Calculated properties

Compound  Symmetry  System  Method  Remark  Result  measured
CF4  Cmc21  at 2 GPa  r2SCAN+D3(BJ)  -  calculated smallest direct gap 10.69 eV  -
MgHgS2  No. 8  -  r2SCANh  -  calculated smallest direct gap 2.046 eV  -
C3H9ISn  No. 11  -  HSE06+D3(BJ)  -  calculated smallest direct gap 5.148 eV  -
RuCo3Ni3  R3m  +2.25% biaxial strain in the (0001) plane  r²SCAN  -  strain normal to the (0001) plane -1.268 %  -
InSeI  No. 156  -  WC  -  electron effective mass 0.44 m_e  -
LiIrSi2O6  No. 146  -  HSE06  without LO-TO splitting  highest zone-center phonon 826 cm-1  -
Ba2LiAg3Sn4  No. 115  -  BEEF-vdW  -  formation energy -0.39 eV/atom  -
Zr2PbB  R-3m  on the lattice of Zr2GaB  PBEsol+SOC  doubtful  mean Fermi velocity 4.674 10⁵ m/s  -
Ca2Pd2TeSeO12  No. 5  -  r2SCAN+rVV10  -  formation energy -1.46 eV/atom  -
cubic LaFeO3  Pm-3m  -  SevenNet-0 (machine-learned potential)  -  volume 12.4 Å³/atom  LaFeO3 (Pnma): volume 12.14 Å³/atom (275 K, diffraction)
SiSn  P3m1  -2.25% biaxial strain in the (0001) plane  PBEsol  -  volume 26.0 Å³/atom  -
Ni4Au2CuAgPb8  No. 12  pressure: 1 GPa  PBEsol  -  density of states within about 0.4 eV of the Fermi level 0.542 states/eV per atom  -
AgC4N3  No. 46  +0.8% (010) biaxial strain  r2SCAN+D3(BJ)  doubtful  hole mass (harmonic mean over directions) 2.415 m_e  -
Mg2Zn2SiGeO8  No. 8  pressure: 12 GPa  TPSS  -  electron effective mass 0.33 m_e  -
HgWO4  No. 88  -  mBJ  -  calculated band gap 3.50 eV  -
Pb3Hg3S2Te4  No. 99  -  HSE06  -  calculated band gap 0.00 eV  -
C8H10N2O6  No. 1  pressure: 3 GPa  HSE06+D3  doubtful  electron effective mass 3.50 m_e  -
Ti2Ta2Nb2C3  No. 12  +1.5% (001) biaxial strain  r²SCAN  -  lattice constant a 11.07 Å; lattice constant b 3.177 Å; lattice constant c 7.416 Å; density 8.985 g/cm³; mean distance to the nearest neighbour 2.144 Å; shortest distance from Ta to its first shell of neighbours 2.159 Å  -
SrCaAu2Ga2  P-3m1  -2% uniaxial strain along [0001]  r²SCAN  -  volume 23.0 Å³/atom  -
Zr2WTi2C5  No. 166  pressure: 8 GPa  PBEsol  -  density of states within about 0.4 eV of the Fermi level 0.254 states/eV per atom  -
TiAu2  I4/mmm  +0.75% biaxial strain in the (110) plane  r²SCAN  -  density of states within about 0.2 eV of the Fermi level 0.460 states/eV per atom; mean Fermi velocity 3.354 10⁵ m/s; spin polarisation near the Fermi level 44.65 %; largest spin moment on one atom 0.463 μB; energy relative to the unstrained cell 1.822 meV/atom; mean in-plane stress, positive in tension 2.423 GPa  -
C7H7FN2S  No. 2  pressure: 2 GPa  PBEsol+D3(BJ)  -  calculated smallest direct gap 3.215 eV  -
MgAl2GeO6  No. 164  -  r2SCAN+D3(BJ)  -  electron effective mass 0.45 m_e  -
Ba2CdReO6  Fm-3m  -  r²SCAN  -  magnetic moment 0.10 μB/atom  Ba2CdReO6 (I4/m): saturation moment per atom 0.021 μB (polycrystal, 2 K, magnetometry at 7 T)
Rh8CuNi  No. 123  pressure: 16 GPa  MS-PBEl  -  density of states within about 0.2 eV of the Fermi level 1.173 states/eV per atom  -
GdAg2In  No. 123  ordered P4/mmm structure with 33% unlike-atom pairs  HSE06  -  calculated band gap 0.00 eV  -
MgCd2Zn2O5  No. 1  -3% (001) biaxial strain  HSE06  -  calculated smallest direct gap 1.915 eV  -
Pt4SeS5Te2  P1  -  r2SCAN+SOC  doubtful: it includes the strain energy of another functional's geometry  formation energy -0.40 eV/atom  -
Mn2VGa3  P4/mmm  -  r²SCAN  -  magnetic moment 0.00 μB/atom  -
VCrIr6  No. 123  -  OFR2  -  magnetic moment 0.19 μB/atom  -
Fe2P2O7  No. 12  +0.5% strain applied along the [010] axis  evGW0@r2SCAN  doubtful: this method may have relaxed the cell to another structure than the given one  calculated band gap 2.96 eV  -
Cd4SnS4Te  No. 160  -  PBEsol  -  calculated band gap 0.00 eV  -